First-principles data

We ran PBEsol on Pb₂YNbO₆ [C2/m, no. 12] (+1.6% (001) biaxial strain) and found that its volume per atom is 14.3 A^3/atom.
When Nb₂W₇ [P3̄m1, no. 164] is calculated with r2SCAN, the volume per atom is 16.3 A^3/atom.
When AuSbTe₂ [Amm2, no. 38] is calculated with r2SCAN, the volume per atom is 27.1 A^3/atom.
When CuCoP₂O₇ [C2, no. 5] (at 8 GPa) is calculated with PBEsol, the volume per atom is 10.1 A^3/atom. Experimentally, CuCoP2O7 (P1) at ambient pressure has a volume of 10.79 Å³/atom (293 K, diffraction).
When BaAg₂SnSe₄ [I4̄2m, no. 121] is calculated with PBEsol, the volume per atom is 27.1 A^3/atom. In experiments on BaAg2SnSe4 (I222), the volume is 27.81 Å³/atom (298 K, diffraction).
When C4H9N5 [C2/c] is calculated with HSE06+D3, the volume per atom is 8.5 A^3/atom. Experimentally, it has a volume of 8.69 Å³/atom (150 K, diffraction).
When Na₃PuO₄ [Fmmm, no. 69] (+3.6% (001) biaxial strain) is calculated with PBEsol, the volume per atom is 13.7 A^3/atom. In the lab, unstrained Na3PuO4 (Fmmm) shows a volume of 13.32 Å³/atom (298 K, diffraction).
When CeFeSi [P4/nmm] (+1.5% biaxial strain in the (001) plane) is calculated with PBEsol, the volume per atom is 17.8 A^3/atom.
When Ca₂NiPdO₆ [R3̄, no. 148] (R3̄ ordered phase, 0% dissimilar pairs) is calculated with HSE06, the volume per atom is 11.8 A^3/atom.
When CoPtCuAl₆ [P4mm, no. 99] is calculated with PBEsol, the volume per atom is 15.9 A^3/atom.
When Hf₅ZrAlAs₂ [Amm2, no. 38] is calculated with HSE06, the volume per atom is 19.7 A^3/atom.
When MgRhCo2C [P4/mmm] (+2.25% biaxial strain in the (001) plane) is calculated with r2SCAN (remark: doubtful), the volume per atom is 12.1 A^3/atom.
We ran r2SCAN on Ir₂Cu₃Al₃ [P3m1, no. 156] (+1% (0001) biaxial strain) and found that its volume per atom is 14.5 A^3/atom.
We ran PET-OMat-S (machine-learned potential) on MgRh4ZnGa2 [I-4m2] and found that its volume per atom is 14.1 A^3/atom.
We ran r2SCAN on Rb₅AgO₂Te [P4/mmm, no. 123] and found that its volume per atom is 34.2 A^3/atom.
We ran PBEsol on Zr₃IrCoNiAl₃ [P6̄, no. 174] (+3.6% (0001) biaxial strain) and found that its volume per atom is 16.2 A^3/atom.